Calculated properties

PET-OMAD-S (machine-learned potential) run on Ga₃InNSb₃ in R3m finished: C44 = 26.45 GPa, VRH Poisson's ratio = 0.347, polycrystalline P-wave velocity = 3.893 km s⁻¹, speed of sound (shear waves, polycrystal) = 1.885 km s⁻¹, elastic Debye temperature θD = 217.2 K
PET-MAD-S 1.6 (machine-learned potential) run on BaCdF₄ in R3̄m finished: C44 = 30.01 GPa, VRH Poisson's ratio = 0.420, polycrystalline P-wave velocity = 4.103 km s⁻¹, speed of sound (shear waves, polycrystal) = 1.522 km s⁻¹, elastic Debye temperature θD = 203.2 K
PET-OMat-S (machine-learned potential) run on Co₃Fe₄Pd in P4/mmm finished: C44 = 108.2 GPa
PET-OMat-S (machine-learned potential) run on Ni₆SbSe₂ in I4mm finished: C44 = 42.99 GPa, VRH Poisson's ratio = 0.349, polycrystalline P-wave velocity = 4.548 km s⁻¹, speed of sound (shear waves, polycrystal) = 2.187 km s⁻¹, elastic Debye temperature θD = 302.5 K
DFT (LDA) run on fcc Ir in Fm-3m finished: C44 = 297.1 GPa, VRH Poisson's ratio = 0.242, polycrystalline P-wave velocity = 5.690 km s⁻¹, speed of sound (shear waves, polycrystal) = 3.320 km s⁻¹, elastic Debye temperature θD = 456.7 K; vs expt.: C44 256 GPa (fcc, 298 K), Poisson's ratio 0.26 (fcc, 293 K), longitudinal speed of sound 5.32 km/s (polycrystal), transverse speed of sound 3050 m/s (fcc), Debye temperature 420 K (calorimetric, fit of specific heat)
GFN1-xTB (tight binding) run on AsGa₇N₆ in R3m finished: C44 = 31.44 GPa, VRH Poisson's ratio = 0.297, polycrystalline P-wave velocity = 5.112 km s⁻¹, speed of sound (shear waves, polycrystal) = 2.747 km s⁻¹, elastic Debye temperature θD = 375.6 K
DFT (PBEsol) run on wurtzite InAs in P63mc (remark: doubtful) finished: C44 = 20.61 GPa, VRH Poisson's ratio = 0.310, empirical-model Hv = 3.628 GPa, polycrystalline P-wave velocity = 3.955 km s⁻¹, speed of sound (shear waves, polycrystal) = 2.074 km s⁻¹, elastic Debye temperature θD = 226.9 K; vs expt.: InAs (F-43m): Poisson's ratio 0.3, Knoop hardness 381 kgf/mm² (300 K), longitudinal speed of sound 4.28 km/s, transverse speed of sound 2.35 km/s; InAs (sphalerite, F-43m): Debye temperature 249 K (0 K)
SevenNet-l3i5 (machine-learned potential) run on α-sodium aluminum dioxide finished: C44 = 62.89 GPa, VRH Poisson's ratio = 0.244, polycrystalline P-wave velocity = 8.594 km s⁻¹, speed of sound (shear waves, polycrystal) = 5.002 km s⁻¹, elastic Debye temperature θD = 772.9 K
PET-OMat-S (machine-learned potential) run on Al₄As₂NP in R3m finished: C44 = 34.44 GPa
r2SCAN+D3(BJ) run on antifluorite dilithium selenide in Fm3̄m finished: C44 = 31.42 GPa, VRH Poisson's ratio = 0.186, polycrystalline P-wave velocity = 5.091 km s⁻¹, speed of sound (shear waves, polycrystal) = 3.161 km s⁻¹, elastic Debye temperature θD = 399.4 K
DFT (PBE) run on rock-salt lanthanum monotelluride finished: C44 = 6.75 GPa, VRH Poisson's ratio = 0.341
SevenNet-0 (machine-learned potential) run on Mg2SnSiO6 in R3 finished: C44 = 62.37 GPa
DFT (LDA) run on Mg in Fm-3m finished: C44 = 25.75 GPa, VRH Poisson's ratio = 0.325, polycrystalline P-wave velocity = 5.711 km s⁻¹, speed of sound (shear waves, polycrystal) = 2.907 km s⁻¹, elastic Debye temperature θD = 347.1 K; vs expt.: Mg (P63/mmc): Poisson's ratio 0.291 (293 K, isotropic aggregate), longitudinal speed of sound 5.77 km/s (ultrasonic), transverse speed of sound 3.06 km/s; Mg (hcp, P63/mmc): Debye temperature 400 K
DFT (r2SCAN) run on hexagonal diamond elemental tin in P6₃/mmc finished: C44 = 20.63 GPa, VRH Poisson's ratio = 0.254, empirical-model Hv = 3.835 GPa, polycrystalline P-wave velocity = 3.717 km s⁻¹, speed of sound (shear waves, polycrystal) = 2.135 km s⁻¹, elastic Debye temperature θD = 215.0 K; vs expt.: Sn (I41/amd): longitudinal speed of sound 3380 m/s, or 3.38 km/s (293 K), transverse speed of sound 1.7 km/s (approximate), Debye temperature 200 K (low-temperature value); Sn (beta (white tin), I41/amd): Poisson's ratio 0.33; Sn (body-centred tetragonal, I41/amd): Knoop hardness 7 kgf/mm²
Tersoff (force field) run on SiGe in P3m1 finished: C44 = 50.11 GPa, VRH Poisson's ratio = 0.234, empirical-model Hv = 8.436 GPa, polycrystalline P-wave velocity = 6.394 km s⁻¹, speed of sound (shear waves, polycrystal) = 3.770 km s⁻¹, elastic Debye temperature θD = 448.9 K
PET-MAD-S 1.6 (machine-learned potential) run on AsBInN in R3m finished: C44 = 31.58 GPa
DFT (PBEsol) run on ordered InAs₀.₅Sb₀.₅ in P3m1 finished: C44 = 19.92 GPa, VRH Poisson's ratio = 0.301, empirical-model Hv = 3.318 GPa, polycrystalline P-wave velocity = 3.700 km s⁻¹, speed of sound (shear waves, polycrystal) = 1.974 km s⁻¹, elastic Debye temperature θD = 208.1 K
MACE-MPA-0 (machine-learned potential) run on BaO₃Re in P6₃mc (remark: doubtful: it relaxed to a cell whose proportions differ from the given one's by over 8%) finished: C44 = 3.42 GPa, VRH Poisson's ratio = 0.367
PET-OMAD-S+D3(BJ) (machine-learned potential) run on WMoS2Se2 in P-6m2 finished: C44 = 28.54 GPa
MACE-MPA-0 (machine-learned potential) run on BaIrO₄Sr in I4mm finished: C44 = 41.66 GPa
PET-OMat-S (machine-learned potential) run on S₂Se₂TeZn₅ in I4̄m2 finished: C44 = 36.80 GPa, VRH Poisson's ratio = 0.291, polycrystalline P-wave velocity = 4.413 km s⁻¹, speed of sound (shear waves, polycrystal) = 2.397 km s⁻¹, elastic Debye temperature θD = 278.8 K
rigid-ion Morse (force field) run on Mg2ZrSiO6 in R3 finished: C44 = 52.20 GPa, VRH Poisson's ratio = 0.298, polycrystalline P-wave velocity = 7.859 km s⁻¹, speed of sound (shear waves, polycrystal) = 4.217 km s⁻¹, elastic Debye temperature θD = 639.7 K
Stillinger-Weber (force field) run on CdHg₃S₃Te in P3m1 finished: C44 = 20.74 GPa, VRH Poisson's ratio = 0.331, polycrystalline P-wave velocity = 3.482 km s⁻¹, speed of sound (shear waves, polycrystal) = 1.750 km s⁻¹, elastic Debye temperature θD = 195.1 K
MACE-MPA-0 (machine-learned potential) run on AgMn₆N₂Zn in P4/mmm finished: C44 = 79.89 GPa